First-principles data

| formula | space group | system | functional | remark | result | measured |
|---|---|---|---|---|---|---|
| GeSiC | P3m1 | under an applied pressure of 3 GPa | DFT (LDA) | - | calculated band gap 0.00 eV | - |
| sodium gadolinium selenide (NaGdSe2) | R-3m | (0001) in-plane biaxial strain of -0.8% | PET-OMat-S (machine-learned potential) | without LO-TO splitting | highest Γ-point phonon frequency 182 cm-1 | - |
| Mg2Cd3S3Se2 | R3m | (0001) plane strained biaxially by +3%, remaining dimensions unchanged | HSE03 | - | calculated band gap 1.70 eV | - |
| intermetallic TiPt2Cu | I4/mmm | - | DFT-PBEsol | - | bulk modulus 234 GPa | - |
| BaCaIrAgN | Imma | (001) in-plane biaxial strain of -1% | DFT-PBEsol | without LO-TO splitting | highest Γ-point phonon frequency 932 cm-1 | - |
| silver mercury indium sulfide (AgHg2InS4) | I-42m | +1% uniaxial deformation along [001] | DFT-r2SCAN | - | lowest zone-centre optic mode frequency (negative when imaginary) 25.71 cm-1 | - |
| HfSn3SSe7 | P3m1 | (0001) in-plane biaxial strain of -1.2% | TASK | - | calculated band gap 1.13 eV | - |
| tantalum niobium germanide (Ta2NbGe6) | C222 | - | DFT-HSE06 | - | D(E) averaged from about 0.2 eV below to about 0.2 eV above EF 0.332 states/eV per atom | - |
| indium gallium oxide (In3GaO6) | R3 | - | DFT-r2SCAN | - | density ρ 7.125 g/cm^3; avg. NN distance rNN 2.045 angstrom; cell length a 5.380 angstrom; c-axis lattice parameter 14.23 angstrom; ⟨dNN⟩ (Ga site, 6-fold coordination) 2.022 angstrom | - |
| Hf2S3Te | P3m1 | - | r2SCAN+rVV10 | - | enthalpy of formation -1.64 eV/atom | - |
| intermetallic WGa2 | Cmcm | - | LAK | doubtful: it includes the strain energy of another functional's geometry | enthalpy of formation 0.10 eV/atom | - |
| scandium orthotantalate | I-4m2 | - | DFT (LDA) | - | enthalpy of formation -3.56 eV/atom | - |
| cesium strontium cadmium chloride (Cs2SrCdCl6) | Fm-3m | (110) in-plane biaxial strain of -0.8% | PBEsol+D3 | - | calculated band gap 4.33 eV | - |
| intermetallic SrTiPt2Sn | I-4m2 | - | vdW-DF3-opt1 | - | calculated band gap 0.00 eV | - |
| K5H4Cl | Immm | - | DD-PBE0 | - | calculated minimum vertical band gap 6.563 eV | - |
| 27R-SiC | R3m | - | SOGGA | - | atomic volume 10.3 Å3/atom | volume = 10.34 Å³/atom (27-layer polytype, diffraction) |
| ReB2-type ruthenium diboride | - | +1% uniaxial deformation along [0001] | DFT-PBEsol | - | D(E) averaged from about 0.2 eV below to about 0.2 eV above EF 0.353 states/eV per atom; strain energy 2.081 meV atom⁻¹; σ (uniaxial, tension positive) 7.556 GPa | - |
| Ta3WNi2 | Fmm2 | - | DFT-PBEsol | - | atomic volume 14.9 Å3/atom | - |
| VW2N3 | R32 | - | PBEsol+DMFT | - | largest local d moment surviving at long times in the paramagnet 0.242 Bohr magnetons; largest instantaneous d-shell magnetic moment 1.734 Bohr magnetons; quasiparticle mass enhancement 1.176 | - |
| intermetallic Nb2Pd | Fmmm | (100) in-plane biaxial strain of -0.5% | r2SCAN+rVV10 | - | atomic volume 16.6 Å3/atom | - |
| In5GaP5Bi | Pmm2 | - | DFT-r2SCAN | - | D(E) averaged from about 0.4 eV below to about 0.4 eV above EF 0.058 states/eV per atom | - |
| ZrPt2S4Se2 | Cm | - | rev-vdW-DF2 | - | isotropic shear modulus μ (Hill approximation) 19.25 GPa; E_VRH 49.91 GPa; νH 0.296 | - |
| intermetallic PtNi2Ga | P4/mmm | - | MACE-MPA-0 (machine-learned potential) | - | enthalpy of formation -0.40 eV/atom | - |
| MgTlF3 | Pm-3m | at 4 GPa | DFT-PBEsol | - | calculated band gap 3.98 eV | - |